monoclinic FeCrO₃ (C2/m, no. 12) by DFT-HSE06 -> calculated least direct gap 3.65 eV, density 4.82 g/cm³, energy above competing phases 20 meV/atom [measured: FeCrO3 (alloy, R-3c): band gap 1.67 eV (diffuse reflectance at room temperature); FeCrO3 (R-3c): density 5 g/cm³]
triclinic Ag₄HfV₄O₁₄ (P-1, no. 2) by the learned potential PET-OMATPES, at its own relaxed structure and not DFT's -> volume in a learned potential, at its own relaxed structure 17.36 Å³ per atom, formation energy in a learned potential, at its own relaxed structures -2.036 eV per atom, energy above rivals in a learned potential, at its own relaxed structures 34 meV per atom
rhombohedral YHfPt₆ (R-3m, no. 166) by DFT-r2SCAN -> formation energy -1.09 eV/atom
trigonal Li₄MnTe₃ (P-3m1, no. 164) by r²SCAN+rVV10 -> volume 24.6 Å³/atom
orthorhombic magnesium metasilicate (MgSiO₃) (Fddd, no. 70) by SCAN -> magnetic moment 0.00 μB/atom
orthorhombic Hf₂Si₃Bi₂ (Cmcm, no. 63) by r²SCAN+rVV10 -> magnetic moment 0.00 μB/atom
rhombohedral CrTeI (R3m, no. 160) by r²SCAN+rVV10 -> density 5.73 g/cm³, energy above competing phases -3 meV/atom, cohesive energy 3.11 eV/atom
(001)-oriented monoclinic Na₁₀Ni₇Al₁₂O₃₆ surface (C2/m, no. 12) by DFT-r2SCAN -> ionization potential 1.60 eV